DFT results

compound, space group, system, theory, remark, result, measured
Mg-V-Rh compound Mg3VRh4, P4/mmm, "(110) surface plane, film 10.8 angstroms in thickness", GGA-PBEsol, -, surface energy γ 1.85 J/m2, -
SrAs3, C2/m, "Ge substituting for As (6-fold site), 2.08% Ge", optB88-vdW, -, DOS near EF (about ±0.4 eV) 0.120 states/eV per atom, -
Sc6Sb3AsSe2, C2/m, "neutral scandium monovacancy (site 2 of 2), 36-atom simulation cell", MGGAC, -, DOS near EF (about ±0.4 eV) 0.247 states/eV per atom, -
Ca2CoNi3As4 (calcium cobalt nickel arsenide), C222, "manganese at the nickel position (4-fold site), on 1 of 9 sublattice sites", r²SCAN, -, DOS near EF (about ±0.4 eV) 0.404 states/eV per atom; spin polarization ratio near the Fermi energy -4.98 %; net magnetic moment of the simulation cell (spin only) 9.559 Bohr magnetons; maximum atom-resolved spin moment 3.928 Bohr magnetons, -
BaZrO3 (barium zirconium oxide), I4/mcm, "bismuth at the zirconium position, on 1 of 8 sublattice sites", r2SCAN+rVV10, "doubtful: the moment doesn't fit the electron count, so bands are partly filled on this k-mesh", net magnetic moment of the simulation cell (spin only) 0.778 Bohr magnetons; maximum atom-resolved spin moment 0.140 Bohr magnetons, -
triclinic BiTaO4, -, "ruthenium at the tantalum position (site 1 of 2), on 1 of 4 sublattice sites", DFT-LDA, doubtful: it includes the strain energy of another functional's geometry, substitution energy E_sub 7.43 eV, -
ZrO2 (zirconium oxide), C2/m, "(010) surface plane, film 11.8 angstroms in thickness", HISS+SOC, -, calculated smallest direct gap 6.236 eV, "bulk ZrO2 (monoclinic, P21/c): smallest direct gap 5.3 eV (electron energy loss spectroscopy)"
Sr2NiCuP2 (strontium nickel copper phosphide), P-6m2, "neutral interstitial phosphorus, relative to the pure elements, supercell of 24 atoms", vdW-DF-cx, doubtful: it includes the strain energy of another functional's geometry, formation enthalpy 0.82 eV, -